With PBEsol, we obtain for rutile-type PdF2 [P42/mnm] (started as Pnnm) an E$_{f}$ of -1.02 eV per atom. As measured, it has a formation enthalpy of -495 kJ/mol (at 298 K, by solution calorimetry).
With MACE-MPA-0 (machine-learned potential), we obtain for monoclinic ordered AlP$_{0.4}$As$_{0.4}$Sb$_{0.2}$ [C2] a G$_{Hill}$ of 37.62 GPa, a Young's modulus (Voigt–Reuss–Hill average) of 97.74 GPa, a VRH Poisson's ratio of 0.299, an empirically predicted hardness H$_{V}$ of 5.680 GPa, a longitudinal sound speed in the polycrystalline material of 6.261 km s⁻¹ and a polycrystalline shear wave velocity of 3.352 km s⁻¹.
Calculations on tetragonal CaCuFeP$_{2}$ [I$\bar{4}$m2] with PBEsol (remark: not the ground state) yield a lowest ω$_{opt}$(Γ) (< 0 if imaginary) of 165.1 1/cm.
Calculations on Y4Si5Ge [C2/m] (+1% uniaxial strain along [001]) with AM05 yield an electronic DOS in a window of about ±0.2 eV centered on the Fermi energy of 0.291 states/eV per atom.
With PBEsol, we obtain for triclinic Ti$_{2}$Ta$_{2}$Ru$_{2}$Co$_{3}$Ni$_{3}$ [P1] an E$_{f}$ of -0.28 eV per atom.
With r2SCAN, we obtain for cubic Mn$_{2}$O$_{3}$ [Ia$\bar{3}$] an E$_{f}$ of -2.08 eV per atom. Experiment gives Mn2O3 (Ia-3) a formation enthalpy of -959 kJ/mol (cubic).
Calculations on C14H8N2Se3 [Pca21] (at 2 GPa) with DSH (remark: doubtful: differences from other cells or methods may come from unequal k-meshes, smearings or other settings) yield a computed smallest valence-to-conduction band gap at the same k-point of 2.449 eV.
With PET-OMat-S (machine-learned potential), we obtain for Ir8Pt [I4/mmm] a lowest ω$_{opt}$(Γ) (< 0 if imaginary) of 108.5 1/cm.
With r²SCAN+D3(BJ), we obtain for Ti4S2Se5Te [P3m1] an average volume per atom of 21.7 Å³/atom.
With HSE06, we obtain for orthorhombic ordered Sn$_{0.2}$Ge$_{0.8}$Se [Immm] (remark: doubtful: it includes the strain energy of another functional's geometry) an E$_{f}$ of -0.18 eV per atom.
With r2SCAN, we obtain for orthorhombic La$_{2}$LuNiAl$_{3}$Ge$_{2}$ [Amm2] (+1% uniaxial strain along [010]) an a-axis length of 4.166 Å, a unit-cell edge length b of 13.06 Å, a lattice constant c of 6.962 Å, a calculated density of 6.466 g/cm^3, an average nearest-neighbor distance of 2.723 Å and a shortest Ni nearest-neighbour distance of 2.601 Å.
With MACE-MPA-0 (machine-learned potential), we obtain for orthorhombic TaWRuNi$_{5}$ [Amm2] an E$_{f}$ of -0.19 eV per atom.
With r2SCAN, we obtain for triclinic CoNi$_{2}$Sb$_{8}$ [P$\bar{1}$] an electronic DOS in a window of about ±0.4 eV centered on the Fermi energy of 0.450 states/eV per atom.
With HSE06+D3, we obtain for alpha-CF4 [C2/c] (at 2 GPa) a computed band gap E$_{g}$ of 12.30 eV.
With HSE06, we obtain for MoSbF6 [P3] (remark: not the ground state) a maximum local spin moment of 2.633 Bohr magnetons.
With PBEsol, we obtain for monoclinic KCN$_{5}$O$_{2}$ [P2$_{1}$/c] an E$_{f}$ of -0.24 eV per atom.
With r²SCAN+D3(BJ), we obtain for trigonal W$_{2}$VS$_{4}$Se$_{2}$ [P3m1] (no spin) an electronic DOS in a window of about ±0.4 eV centered on the Fermi energy of 0.261 states/eV per atom.
Calculations on Sc2Pd4ZnIn [C2/m] (C2/m order) with PET-OMAD-S (machine-learned potential) yield a bulk modulus of 128 GPa.
With EAM (force field), we obtain for tetragonal Ti$_{5}$Mo$_{4}$Ni [P4/mmm] an average volume per atom of 16.0 Å³/atom.
Calculations on LiAg2TaSe4 [Ima2] with PBEsol yield an E$_{f}$ of -0.37 eV per atom.
With LDA, we obtain for tetragonal MgIr$_{2}$O$_{6}$ [P4$_{2}$/mnm] (remark: doubtful: it includes the strain energy of another functional's geometry) an E$_{f}$ of -1.70 eV per atom.
With r²SCAN+D4, we obtain for tetragonal Ca$_{3}$In$_{2}$O$_{6}$ [I4/mmm] (at 3 GPa) an average volume per atom of 14.0 Å³/atom.
With r2SCAN, we obtain for orthorhombic Pb$_{5}$Si$_{4}$C [Imm2] (on the lattice of Sn5Si4C) an electronic DOS in a window of about ±0.2 eV centered on the Fermi energy of 0.335 states/eV per atom.
With HSE06+D3, we obtain for triclinic C$_{6}$H$_{2}$B$_{2}$Cl$_{2}$O$_{4}$ [P$\bar{1}$] a maximum distance from C to its first-shell neighbors of 1.392 Å.